{"compound": "Cu2SrN2", "space_group": "P2/m", "method": "GGA-PBEsol", "compression modulus [GPa]": 92}
{"compound": "face-centered cubic Au", "lab value": "bulk modulus 180 GPa (fcc)", "method": "PET-OMat-S (machine-learned potential)", "compression modulus [GPa]": 131}
{"compound": "VMnSi2", "space_group": "P2_1", "method": "PET-OMat-S (machine-learned potential)", "compression modulus [GPa]": 167}
{"compound": "Ni2GeSi", "space_group": "P2_1", "method": "PET-OMat-S (machine-learned potential)", "compression modulus [GPa]": 145}
{"compound": "PbSn2Si3Ge6", "space_group": "Cm", "method": "PET-OMAD-S (machine-learned potential)", "compression modulus [GPa]": 58}
{"compound": "PdFe", "space_group": "R-3m", "method": "SevenNet-l3i5 (machine-learned potential)", "compression modulus [GPa]": 186}
{"compound": "Ta3NbP4", "space_group": "C2", "method": "PET-MAD-S 1.6 (machine-learned potential)", "compression modulus [GPa]": 168}
{"compound": "SnTiCa2O6", "space_group": "R3", "method": "MACE-MPA-0+D3(BJ) (machine-learned potential)", "compression modulus [GPa]": 135}
{"compound": "Zr3NbHf2C3N3", "space_group": "P31m", "method": "SevenNet-l3i5 (machine-learned potential)", "compression modulus [GPa]": 255}
{"compound": "LuYNi2In", "space_group": "Amm2", "method": "MACE-MPA-0 (machine-learned potential)", "compression modulus [GPa]": 81}
{"compound": "Al5Cu2Ni2Ir", "space_group": "Cm", "method": "MACE-MPA-0 (machine-learned potential)", "compression modulus [GPa]": 127}
{"compound": "LiNaH4O2Cl2", "space_group": "Cmcm", "method": "SevenNet-0 (machine-learned potential)", "compression modulus [GPa]": 20}
{"compound": "Ag3BiSe3", "space_group": "R3c", "method": "PET-OMAD-S+D3(BJ) (machine-learned potential)", "compression modulus [GPa]": 43}
{"compound": "cubic InN", "lab value": "InN (wurtzite, P63mc): bulk modulus 125.5 GPa (fitted with unusually high pressure derivative 12.7, angle-dispersive X-ray diffraction)", "method": "PET-MAD-S 1.6 (machine-learned potential)", "compression modulus [GPa]": 139}
{"compound": "SnSiGeO6", "space_group": "P1", "method": "MACE-MPA-0 (machine-learned potential)", "compression modulus [GPa]": 30}
{"compound": "MgZnI4", "space_group": "P2/m", "method": "PET-OMAD-S+D3(BJ) (machine-learned potential)", "compression modulus [GPa]": 27}
{"compound": "Hf3Se5S", "space_group": "P31m", "method": "PET-OMat-S+D3(BJ) (machine-learned potential)", "compression modulus [GPa]": 40}
{"compound": "HfTi2CN2", "space_group": "Imm2", "method": "PET-MAD-S 1.6 (machine-learned potential)", "compression modulus [GPa]": 244}
{"compound": "Ag3Co", "space_group": "Pm-3m", "method": "EAM (force field)", "remark": "not the ground state", "compression modulus [GPa]": 126}
{"compound": "Na3K", "space_group": "Fm-3m", "method": "PET-OMAD-S (machine-learned potential)", "compression modulus [GPa]": 6}
{"compound": "BiPt2Y2Sb", "space_group": "R3m", "method": "PET-OMat-S (machine-learned potential)", "compression modulus [GPa]": 94}
{"compound": "Sn3CaTe4", "space_group": "Pm-3m", "method": "PET-MAD-S 1.6 (machine-learned potential)", "compression modulus [GPa]": 40}
{"compound": "BiInAg9Au", "space_group": "Amm2", "method": "PET-MAD-S 1.6 (machine-learned potential)", "compression modulus [GPa]": 81}
{"compound": "chalcopyrite CdGeAs2", "lab value": "bulk modulus 69.9 GPa (from the measured elastic constants of Hailing et al. 1982)", "method": "GGA-PBEsol", "compression modulus [GPa]": 61}
{"compound": "Zr2Se3S", "space_group": "P2_1", "method": "PET-MAD-S 1.6 (machine-learned potential)", "compression modulus [GPa]": 65}
{"compound": "Ga2CO", "space_group": "P3m1", "method": "MACE-MPA-0 (machine-learned potential)", "compression modulus [GPa]": 116}
{"compound": "Ta3CaBa2O9", "space_group": "P-3m1", "method": "SevenNet-l3i5 (machine-learned potential)", "compression modulus [GPa]": 182}
{"compound": "Sc5Y2N7", "space_group": "R-3m", "method": "PET-OMat-S (machine-learned potential)", "compression modulus [GPa]": 179}
{"compound": "NbTiZr2HfN5", "space_group": "Imm2", "method": "MACE-MPA-0 (machine-learned potential)", "compression modulus [GPa]": 268}
{"compound": "Bi3PdPt3Sb5", "space_group": "P1", "method": "MACE-MPA-0 (machine-learned potential)", "compression modulus [GPa]": 88}
{"compound": "FeCu3Co4Mn4Ni4", "space_group": "I4mm", "method": "PET-OMat-S (machine-learned potential)", "compression modulus [GPa]": 167}
{"compound": "Zr3GeO8", "space_group": "P2/m", "method": "rigid-ion Morse (force field)", "compression modulus [GPa]": 267}